Simulation summary

Crystal; Symmetry; System; Theory; Remark; Result; observed
Pt₃Co; #166; -; r2SCAN meta-GGA; -; volume per atom 14 Å3/atom; Pt3Co (Pm-3m): volume 14.06 Å³/atom (diffraction)
TaLiNaCsS₄; #82; P = 3 GPa; SCAN0; -; calculated lowest direct band-gap energy E_dir 4.603 eV; -
In₄S₃; #166; -; DFT (PBEsol); -; "elastic stiffness constant C44 27.03 GPa; Poisson's ratio from the Hill-averaged bulk and shear moduli 0.334; polycrystalline longitudinal elastic wave velocity v_l 3.592 km/s; polycrystalline shear wave velocity 1.795 km/s; θ_D from the mean sound velocity 210.8 K"; -
Mn2InGa2; Cmmm; -; r2SCAN meta-GGA; not the ground state; calculated bandgap energy 0.0 eV; -
Fe₄Re; #139; -; DFT (PBEsol); -; net spin moment 1.8 Bohr magnetons per atom; -
NbTiS4; P-1; -; optB86b-vdW; -; density of states within about 0.4 eV of the Fermi energy 0.485 states/eV per atom; -
Zn₄BeSSe₄; #160; -; r2SCAN+D4+SOC; -; calculated bandgap energy 2.1 eV; -
TeS; #186; -; r2SCAN meta-GGA; -; calculated bandgap energy 0.0 eV; -
Bi₂Sr₃Se₄Te₂; #166; same cell size and shape as Sr₃Bi₂S₄Te₂; mTASK; -; calculated bandgap energy 1.5 eV; -
MgSr₂I₆; #12; -; r2SCAN+rVV10; -; volume per atom 42 Å3/atom; -
Al₂GaP₃; #156; uniaxial [0001] strain of +2%; GW (G0W0 from PBE); -; calculated bandgap energy 2.1 eV; -
MoAl; Fd-3m; -; r2SCAN meta-GGA; -; volume per atom 15 Å3/atom; -
MnFe; #221; -; r2SCAN-L; -; net spin moment 1.5 Bohr magnetons per atom; -
ZrTe; P-6m2; +1.5% uniaxial strain along [11-20]; WC; -; "density of states within about 0.2 eV of the Fermi energy 0.171 states/eV per atom; Fermi-surface average of v_F 2.575 10⁵ m/s; energy relative to the unstrained structure 1.503 meV per atom; uniaxial tensile stress (negative in compression) 1.368 GPa"; -
chalcopyrite AGS; #122; uniaxial [110] strain of -1.2%; r2SCAN meta-GGA; -; volume per atom 21 Å3/atom; unstrained AgGaS2 (I-42d): volume 21.15 Å³/atom (diffraction)
Al₄PSb₃; #115; -; PET-OMat-S+D3(BJ) (machine-learned potential); -; volume per atom 27 Å3/atom; -